compound  symmetry  system  theory  remark  magnetization M [μ_B/atom]  measured
tetragonal MnFeAl2 intermetallic  P4/mmm  -  DFT-PBEsol  -  0.63  MnFeAl2 (alloy, Pm-3m): saturation moment per atom = 0.4725 μB (5 K, vibrating sample magnetometry)
CoPd  R-3m  (11-20) surface, 6.7 Å film  DFT (LDA)  -  1.09  -
tetragonal ZrCrRu2 intermetallic  P4/mmm  (110) surface, 8.9-Å-thick slab  DFT-PBE  -  0.50  -
cubic CoCuAl intermetallic  F-43m  (110) surface, 5.8-Å-thick slab  DFT-PBEsol  -  0.24  -
orthorhombic magnesium iron fluoride (MgFeF4)  Cmmm  (010) surface, 10.2-Å-thick slab  WC  -  0.67  -
hexagonal CoCu intermetallic  P-6m2  (11-20) surface, 8.6-Å-thick slab  DFT-PBE  -  0.79  -
FeCoPd2  Pmmm  (110) surface, 4.4 Å film  DFT-r2SCAN  -  1.53  -
orthorhombic MnFeNi2 intermetallic  Pmmm  (110) surface, 8.3-Å-thick slab  DFT-PBE  -  1.98  -
tetragonal FeTe  P4/nmm  sheet, 1 layer  PBE+D3(BJ)  -  0.97  -
rhombohedral CoFe intermetallic  R-3m  (11-20) surface, 7.6-Å-thick slab  DFT-PBE  -  2.17  -
rhombohedral ClINi  R3m  -  SCAN  -  0.67  -
wolframite-type manganese(II) molybdate  P2/c  (001) surface, 9.9-Å-thick slab  LDA+U  not the ground state  0.83  -
tetragonal europium rhodium arsenide (EuRh2As2)  I4/mmm  (100) surface, 4.0-Å-thick slab  DFT-PBEsol  -  1.35  -
Fe3Co2Ni  P2/m  -  DFT-r2SCAN  -  2.17  -
FeB  Cmcm  (001) surface, 8.9 Å film  DFT-PBE  -  0.65  -
Co2B  I4/mcm  (101) surface, 7.9 Å film  DFT-PBE  -  0.71  -